Calculated properties

[PBEsol] S2Zr [#29]: structural energy difference relative to the Fm-3m form = -186.2 meV/atom
[PBEsol] HgZn4Se3Te2 [R3m]: atomic volume = 26 Å³/atom
[PET-MAD-S 1.6 (machine-learned potential)] Mg6O7Zn [#166], -0.75% isotropic strain within the (10-10) plane: atomic volume = 9 Å³/atom
[rSCAN] CrSi2 [#181], +1.2% uniaxial deformation along [0001]: directional harmonic mean hole mass ⟨1/m_h*⟩⁻¹ = 1.161 m_e, E_strain = 1.885 meV/atom, uniaxial stress (tension positive) = 4.482 GPa; vs observed: unstrained CrSi2 (C40, P6222): hole mass 5 m_e (density-of-states, approximate)
[revPBE] YBi2 [Cmce] (remark: doubtful: it includes the strain energy of another functional's geometry): E_form = -0.5 eV/atom
[PBEsol] Zr3NbO8 [Pmm2]: atomic volume = 11 Å³/atom
[PET-OMat-S (machine-learned potential)] BaO6SrTi2 [#38], +4.5% biaxial strain in (001), no Poisson relaxation: E_strain = 47.53 meV/atom, mean in-plane stress (negative in compression) = 11.49 GPa
[MACE-MPA-0 (machine-learned potential)] AlCo2Ir [#71]: atomic volume = 12 Å³/atom
[PBEsol] SnGe7S2Se6 [Pm], +1.6% biaxial strain in the (001) plane: average electron effective mass = 0.27 m_e
[MACE-MPA-0+D3(BJ) (machine-learned potential)] Mg3P8Si4Zn [#1]: E_form = -0.4 eV/atom
[PBE+D3(BJ)] GaInSSe [#156], +1.5% isotropic strain within the (0001) plane: E_strain = 3.106 meV/atom, mean in-plane stress (negative in compression) = 1.361 GPa
[AM05] HfN4Nb3 [#166]: DOS within ~0.2 eV of E_F = 0.395 states/eV per atom
[PBEsol] rock salt NSc, +1% uniaxial deformation along [001]: atomic volume = 11 Å³/atom; vs observed: unstrained NSc (Fm-3m): volume 10.94 Å³/atom (diffraction)
[RPBE] YNi2B2C [I4/mmm] (remark: doubtful): DOS within ~0.2 eV of E_F = 0.522 states/eV per atom
[SevenNet-l3i5 (machine-learned potential)] FeNi [#12], +1.5% isotropic strain within the (001) plane: E_strain = 1.949 meV/atom, mean in-plane stress (negative in compression) = 1.682 GPa
[LDA] CdIn2Li [#216], cell parameters taken from LiMgIn2: calculated bandgap = 0.0 eV
[CHGNet 0.3.0 (machine-learned potential)] Mg2CrSO8 [Amm2]: G_Hill = 31.40 GPa, aggregate Young's modulus Y (VRH) = 77.75 GPa, VRH Poisson's ratio = 0.238, isotropic aggregate V_P = 5.508 km s⁻¹, transverse sound velocity v_t of the polycrystalline aggregate = 3.229 km s⁻¹, Debye temperature Θ_D from the average sound velocity = 465.8 K
[HSE06] Ba2O6SnTi [#25]: calculated bandgap = 3.1 eV
[CHGNet 0.3.0+D3(BJ) (machine-learned potential)] AlGa6InP8 [#6], +1.6% strain along the [010] axis, no transverse cell relaxation: E_strain = 1.700 meV/atom, uniaxial stress (tension positive) = 1.655 GPa
[PBEsol] Ag2S4SnZn [#82]: transverse sound velocity v_t of the polycrystalline aggregate = 1.945 km s⁻¹, Debye temperature Θ_D from the average sound velocity = 232.1 K
[LDA] ZrTa3N4 [R-3m], at 2 GPa: DOS within ~0.2 eV of E_F = 0.413 states/eV per atom
[PW91] cubic CNb: second-order elastic constant C44 = 176.4 GPa, VRH Poisson's ratio = 0.218, isotropic aggregate V_P = 8.685 km s⁻¹, transverse sound velocity v_t of the polycrystalline aggregate = 5.215 km s⁻¹, Debye temperature Θ_D from the average sound velocity = 764.7 K; vs observed: C44 150 GPa (rock salt, single crystal), Poisson's ratio 0.21 (fcc), Debye temperature 761 K (NaCl type, calorimetric)
[PBE] WRe [Cmmm]: transverse sound velocity v_t of the polycrystalline aggregate = 2.660 km s⁻¹, Debye temperature Θ_D from the average sound velocity = 355.0 K; vs observed: W0.50Re0.50 (alloy, D8b (sigma), P42/mnm): Debye temperature 327 K (calorimetric, low-temperature limit)
[PET-OMat-S (machine-learned potential)] Sb2Te3, isolated sheet, in-plane strain: +2%, biaxial: E_strain = 5.334 meV/atom, average in-plane stress (tensile positive) = 1.277 N/m